Calculated properties

formula; space group; case; expt.; functional; result
LiC; Immm; -; a = 3.656, b = 4.834, c = 5.442 Å (single crystal, powder X-ray diffraction, on the paper's own axes); PBEsol; "lattice parameter a 3.573 Å; cell parameter along the b axis 4.808 Å; lattice parameter c 5.307 Å"
NiCoFe2; P4/mmm; Li dopant on a Ni site (Li_{Ni}), 25% Li; -; LDA; "lattice parameter a 2.823 Å; lattice parameter c 5.296 Å; average nearest-neighbor distance at the 14-coordinate dopant site 2.560 Å; ΔV_atom/V_atom -0.322 %"
GaAlH6; Imma; Sn dopant on an Al site (Sn_{Al}), 1 in 4; -; PBE; "lattice parameter a 6.729 Å; cell parameter along the b axis 6.664 Å; lattice parameter c 9.491 Å; average nearest-neighbor distance at the 6-coordinate dopant site 1.895 Å; ΔV_atom/V_atom 7.463 %"
Ni; I4/mmm; substitutional Zn impurity (Zn_{Ni}), under +1.5% of biaxial strain in the (001) plane, 12.5% Zn; -; PBE; "lattice parameter a 2.525 Å; lattice parameter c 3.510 Å; average nearest-neighbor distance at the 12-coordinate dopant site 2.511 Å; ΔV_atom/V_atom 1.647 %"